DFT results

## zinc-blende gallium(III) arsenide, +2.4% [111] uniaxial strain
GFN1-xTB (tight binding) results
remark: without LO-TO splitting
ω_max(Γ): 211 cm^-1
lab value: unstrained GaAs (F-43m): highest zone-centre phonon 269.1 cm⁻¹ (polycrystal, 295 K, micro-Raman)

## GaGe5 [P-3m1]
GGA-PBEsol results
remark: without LO-TO splitting
ω_max(Γ): 144 cm^-1

## TiSr2GeO6 [Fm-3m, no. 225]
rigid-ion Morse (force field) results
remark: without LO-TO splitting
ω_max(Γ): 879 cm^-1

## ordered Mg0.2Cd0.8S0.6Te0.4 [I-4m2, no. 119]
PET-OMat-S (machine-learned potential) results
remark: without LO-TO splitting
ω_max(Γ): 294 cm^-1

## B20 RuGe [P213, no. 198], +1% [111] uniaxial strain
r2SCAN meta-GGA results
remark: without LO-TO splitting
ω_max(Γ): 299 cm^-1

## scheelite calcium tungsten oxide, +1.5% [001] uniaxial strain
SevenNet-l3i5 (machine-learned potential) results
remark: without LO-TO splitting
ω_max(Γ): 852 cm^-1
lab value: unstrained CaWO4 (I41/a): highest zone-centre phonon 911 cm⁻¹ (room-temperature Raman scattering)

## ScPd4InGa2 [P4/mmm]
GGA-PBEsol results
remark: without LO-TO splitting
ω_max(Γ): 250 cm^-1

## GaNaSi [P4/nmm, no. 129]
PET-OMAD-S (machine-learned potential) results
remark: without LO-TO splitting
ω_max(Γ): 292 cm^-1

## AuCs2I [P4/mmm, no. 123]
GGA-PBEsol results
remark: without LO-TO splitting
ω_max(Γ): 72 cm^-1

## CaS (calcium sulphide) [R3m, no. 160]
r2SCAN meta-GGA results
remark: without LO-TO splitting
ω_max(Γ): 293 cm^-1
lab value: CaS (Fm-3m): highest zone-centre phonon 229 cm⁻¹ (single crystal, infrared reflection)

## ThO2 (thoria) [Fm-3m, no. 225]
r2SCAN meta-GGA results
remark: without LO-TO splitting
ω_max(Γ): 452 cm^-1
lab value: highest zone-centre phonon 465.7 cm⁻¹ (Raman)

## RuCoNiAl3 [P4mm], +1% biaxial strain in the (110) plane
r2SCAN meta-GGA results
remark: without LO-TO splitting
ω_max(Γ): 394 cm^-1